optB88-vdW predicts that ScGaN2 (space group P3m1) has an energy of formation of -1.2 eV/atom.

DFT-LDA predicts that SnSi2 (space group P3m1) (on the lattice of GeSi2) has a density of states within about 0.2 eV of the Fermi level of 0.090 states/eV per atom.

LDA+U gives H2NiO2 (space group No. 12) a largest spin moment on one atom of 1.716 μB. In experiments on H2NiO2 (beta, brucite type, P-3m1), the ordered moment is 2 μB (powder, for Ni, neutron diffraction).

GGA-PBE predicts that PtNi3 (space group No. 10) has an energy of formation of 0.0 eV/atom.

Tersoff (force field) predicts that zinc-blende SiGe (space group F-43m) (+3.6% biaxial strain in the (110) plane, other dimensions held) has a lowest optical phonon at the zone centre (negative if imaginary) of 398.0 cm⁻¹.

PET-OMAD-S (machine-learned potential) predicts that rutile GeO2 (space group P42/mnm) (-1% biaxial strain in the (001) plane) has a volume of 9 Å³/atom. In the lab, unstrained GeO2 (P42/mnm) shows a volume of 9.23 Å³/atom (diffraction).

vdW-DF predicts that GaBN2 (space group No. 189) (1 GPa) has a calculated band gap of 2.2 eV.

r²SCAN predicts that palladosilicide (palladium silicide) (7.5 GPa) has a volume of 14 Å³/atom. As measured, Pd2Si (P-62m) at ambient pressure has a volume of 13.94 Å³/atom (diffraction).

DFT-LDA gives CdSnO2 (space group Cmc21) (remark: doubtful: it relaxed to a cell whose proportions differ from the given one's by over 8%) a volume of 14 Å³/atom.

GGA-PBE predicts that SnGeSiS6 (space group No. 9) (-1% biaxial strain parallel to (001)) (remark: doubtful) has a hole mass (harmonic mean over directions) of 1.367 m_e.

GGA-PBE gives ordered MoSe1.5Te0.5 (space group No. 156) (-1.2% biaxial strain parallel to (0001)) a hole mass (harmonic mean over directions) of 1.427 m_e.

GGA-PBEsol gives wurtzite InAs (space group P63mc) an elastic constant C44 of 21.10 GPa, a Poisson's ratio (Hill average) of 0.300, a Vickers hardness (empirical estimate) of 3.861 GPa, a longitudinal speed of sound in a polycrystal of 4.005 km/s, a transverse speed of sound in a polycrystal of 2.141 km/s and an elastic Debye temperature of 233.8 K. Experiment gives InAs (F-43m) a Poisson's ratio of 0.3, a Knoop hardness of 3.8 GPa, a longitudinal speed of sound of 4.2 km/s, a transverse speed of sound of 2.35 km/s and a Debye temperature of 248 K.